Calculated properties

| Crystal | Space group | System | Method | Remark | Result | measured |
|---|---|---|---|---|---|---|
| Zr3N2 (zirconium nitride) | No. 166 | - | DFT (PBE) | - | V/N 14.6 Å³/atom | - |
| ordered AlAs0.5Sb0.5 | No. 115 | - | vdW-DF-cx | - | computed band gap 0.76 eV | - |
| ErCoAgB2 | I-4m2 | - | r2SCAN meta-GGA | - | density of states N(E) averaged over approximately EF ± 0.2 eV 1.437 states/eV per atom; spin polarization P close to the Fermi level -64.96 %; maximum site-projected spin moment 2.752 μ_B | - |
| ordered Ge0.375Si0.625 | No. 25 | - | SevenNet-0 (machine-learned potential) | - | lowest q = 0 optical phonon frequency ν_opt (minus sign if imaginary) 95.56 1/cm | - |
| KF | Fm-3m | +0.5% uniaxial strain along [111] | HSE06@PBE | - | computed Eg^dir 8.401 eV | unstrained KF (NaCl structure, Fm-3m): band gap 11.0 eV (approximate value) |
| Ag1 Au1 Cl6 Cs1 K1 | No. 131 | - | PET-OMat-S (machine-learned potential) | - | V/N 27.9 Å³/atom | - |
| WS2 | P63/mmc | +1% uniaxial strain along [11-20] | GW (G0W0@PBE) | - | computed band gap 1.34 eV | unstrained WS2 (2H, P63/mmc): band gap 1.4 eV (bulk, indirect) |
| CuAu-ordered Ga0.5Al0.5N | - | ε_biax = -2% in the (001) plane | vdW-DF | - | V/N 11.3 Å³/atom | - |
| ordered Si1.5Ge0.5C | No. 9 | ε_biax = +1.2% in the (001) plane | r2SCAN meta-GGA | - | lattice parameter a 5.879 Å; b-axis length 10.21 Å; c lattice constant 5.729 Å; mass density 3.696 g cm⁻³; average nearest-neighbor distance ⟨dNN⟩ 1.994 Å; min. Si–1NN distance 1.926 Å | - |
| BaSrPb2O6 | P4mm | - | HSE06 hybrid DFT | - | computed band gap 0.00 eV | - |
| FeSnF4 | Cmmm | - | r2SCAN meta-GGA | - | net magnetization 0.67 Bohr magnetons per atom | - |
| WGeSi | Cm | +3% uniaxial strain along [010], other dimensions held | r2SCAN meta-GGA | - | density of states N(E) averaged over approximately EF ± 0.2 eV 0.118 states/eV per atom; ΔE vs. the undeformed cell 16.61 meV per atom; uniaxial stress (tension positive) 12.17 GPa | - |
| VCo2PdSi2 (vanadium cobalt palladium silicide) | No. 11 | - | DFT (PBEsol) | - | mean bond length between the Pd site and its 5 nearest neighbours 2.503 Å | - |
| alpha-trisilicon tetranitride | - | ε_biax = +0.5% in the (11-20) plane | DFT (PBEsol) | - | electron effective mass m* 0.70 mₑ | Si3N4 (amorphous): electron mass 0.5 m_e (film, approximate value) |
| C1 N1 Ti2 | No. 164 | at the lattice parameters of Zr2CN | DFT (PBEsol) | - | density of states N(E) averaged over approximately EF ± 0.2 eV 0.551 states/eV per atom; mean carrier speed at the Fermi energy 2.979 10⁵ m/s | - |
| OsRh3B8 (osmium rhodium boride) | No. 38 | - | r2SCAN meta-GGA | - | computed band gap 0.00 eV | - |
| ordered Si0.5Ge0.5 | No. 8 | ε_biax = -0.8% in the (010) plane | Tersoff (force field) | - | lowest q = 0 optical phonon frequency ν_opt (minus sign if imaginary) 142.2 1/cm | - |
| manganese(II) niobate | No. 136 | - | DFT (PBEsol) | - | formation energy -2.49 eV atom⁻¹ | - |
| V3Cr12Ni8B6 (vanadium chromium nickel boride) | No. 225 | - | DFT (PBE) | - | lattice parameter a 10.64 Å | - |
| dipotassium diselenide | No. 189 | at the lattice parameters of KTe | DFT (PBEsol) | without LO-TO splitting | highest Γ-point phonon frequency 250 1/cm | - |
| aluminum orthoniobate | No. 65 | ε_biax = +2.4% in the (010) plane | MACE-MPA-0 (machine-learned potential) | - | V/N 11.0 Å³/atom | - |
| Ti2MoIrSi4 | Pm | -3% biaxial strain in the (001) plane | DFT (PBE) | - | ΔE vs. the undeformed cell 18.38 meV per atom; average in-plane stress (tensile positive) -6.868 GPa | - |
| Ta7TiC8 (tantalum titanium carbide) | No. 47 | ε_biax = +1.6% in the (001) plane | DFT (PBE) | - | density of states N(E) averaged over approximately EF ± 0.4 eV 0.320 states/eV per atom; ΔE vs. the undeformed cell 11.46 meV per atom; average in-plane stress (tensile positive) 10.16 GPa | - |
| In2AlPAs2 | Cm | at 1.5 GPa | HSE06@PBE | - | computed Eg^dir 1.705 eV | - |
| rock-salt germanium(II) sulfide | - | - | GW (G0W0@LDA) | doubtful: the step to a band edge, which was taken from another method's bands, may not hold here | computed band gap 0.00 eV | GeS (Pnma): band gap 1.59 eV (single crystal, room-temperature absorption) |
| ordered PbS0.5Se0.5 | No. 129 | -2.4% strain applied along the [001] axis | r2SCAN meta-GGA | - | computed band gap 0.57 eV | unstrained PbS0.5Se0.5 (alloy, Fm-3m): band gap 0.33 eV (300 K) |
| LaPb2TaO6 (lanthanum lead tantalum oxide) | No. 12 | ε_biax = -1.5% in the (001) plane | MACE-MPA-0 (machine-learned potential) | - | ΔE vs. the undeformed cell 3.241 meV per atom; average in-plane stress (tensile positive) -2.245 GPa | - |
| Fe3NiB2 (iron nickel boride) | No. 63 | - | DFT (PBEsol) | - | density of states N(E) averaged over approximately EF ± 0.4 eV 0.826 states/eV per atom; spin polarization P close to the Fermi level -18.14 %; maximum site-projected spin moment 1.805 μ_B | - |
| Pb2BiVO6 (lead bismuth vanadium oxide) | No. 25 | - | DFT (PBEsol) | - | computed band gap 0.85 eV | - |
| sodium lanthanum titanate | No. 25 | - | HSEsol | - | computed band gap 3.47 eV | - |
| ordered BaSe0.5S0.5 | No. 123 | biaxially strained by +3.6% in the (001) plane, cell otherwise fixed | DFT (PBEsol) | without LO-TO splitting | highest Γ-point phonon frequency 150 1/cm | - |
| B1 C2 N1 | No. 17 | ε_biax = -1.6% in the (010) plane | GW (G0W0@PBEsol) | - | computed Eg^dir 3.544 eV | - |